Calculated properties

## Sn2Ge3Si3 in Cm, Ga(Sn) (next to 2 Ge and 2 Si), doped with 25% gallium
PBEsol results
unit-cell parameter a: 15.17 Å
lattice constant b: 3.991 Å
cell length c: 7.061 Å
average of the 4 shortest interatomic distances from the doping site: 2.447 Å
relative change in volume per atom: -2.704 %

## Na2Se2S in Cmc21
PET-OMat-S+D3(BJ) (machine-learned potential) results
volume: 22.8 Å³/atom

## Cr2PAs in Pmn21
PBEsol results
Θ_D (elastic): 595.0 K

## Zr2MgO5(001) slab in Cmcm, 10.4 Å thin film
PBEsol results
electron affinity (EA): 1.57 eV

## SnPbTe2(110) slab in P4/mmm, 19.4 Å thin film
HSE06@PBE results
theoretical smallest direct gap: 0.979 eV

## RuBr3 (ruthenium(III) bromide) in P63/mcm, Ru(i)^{×}, (0001)-oriented, in-plane biaxial strain of +1.2%, supercell size 24 atoms
r²SCAN+rVV10 results
remark: doubtful
mean density of states in a window of roughly ±0.4 eV centred on E_F: 0.320 states/eV per atom

## RbCdF3 (rubidium cadmium fluoride) in Pm-3m
SevenNet-0 (machine-learned potential) results
K_0: 54 GPa
lab value: bulk modulus 61.4 GPa (adiabatic)

## Fe2BaSe3(001) slab in Pnma, 8.9 Å thin film
PBEsol results
remark: not the ground state
total magnetic moment per atom: 0.58 Bohr magnetons per atom

## rocksalt barium selenide(110) slab in Fm-3m, 18.9 Å thin film
r²SCAN results
electron affinity (EA): 2.05 eV
lab value: BaSe (cubic, Fm-3m): electron affinity 0.95 eV (298 K)

## PbBr2 (lead bromide) in Cmce
HSE06@PBE results
remark: doubtful: a label or description may not fit the structure that was computed
theoretical smallest direct gap: 3.339 eV
lab value: PbBr2 (Pnma): optical gap 3.93 eV (8 K, two-photon excitation spectroscopy)

## Zn2MnCd3O6 in Cm
PBE results
formation energy per atom: -1.20 eV/atom

## CaNiH3 in R-3m
PBEsol results
mean density of states in a window of roughly ±0.4 eV centred on E_F: 0.167 states/eV per atom

## Ta in Im-3m, (111) surface, 8.5 Å film
PBEsol results
vacuum work function: 3.86 eV
lab value: work function 4 eV (bcc, single crystal, (111) face, thermionic emission)

## Ga3AlN4 in Pm-3m
PBEsol results
remark: doubtful
average ε_∞: 7.302

## CdO in Fm-3m
r²SCAN+D4 results
remark: doubtful
mean density of states in a window of roughly ±0.4 eV centred on E_F: 0.024 states/eV per atom

## epsilon-titanium monoxide
PBE results
remark: doubtful: it includes the strain energy of another functional's geometry
formation energy per atom: -2.60 eV/atom
lab value: TiO (α): formation enthalpy -542.66 kJ/mol (298 K)

## Si2AsP, two-dimensional structure
HSEsol results
remark: doubtful
electron affinity (EA): 3.68 eV

## Mg2Ge3O8 in C2/m, (100) surface, 9.7 Å film
PBEsol results
surface energy σ: 0.85 J/m2

## α-tin(111) slab in Fd-3m, H-terminated 7.5 Å slab
PBEsol results
electron affinity (EA): 4.38 eV

## Ni4WTi in C2/m
PET-OMat-S (machine-learned potential) results
volume: 12.4 Å³/atom

## BaZn2Sn2, (100) film, about 7 Å thick, with Cs for the outermost Ba
PBEsol results
vacuum work function: 3.57 eV

## Mo2SSeTe2 in P3m1, Fe substituting for Mo (next to 6 Te), 1 in 8
MACE-MPA-0 (machine-learned potential) results
remark: doubtful: it includes the strain energy of another functional's geometry
energy of substitution: 1.25 eV

## HfZr2CN2 in Imm2, (010) surface, 6.9 Å film
PBE results
surface energy σ: 1.49 J/m2

## Mg2SiGeP4 in I-4
PBEsol results
remark: doubtful
static relative permittivity: 11.8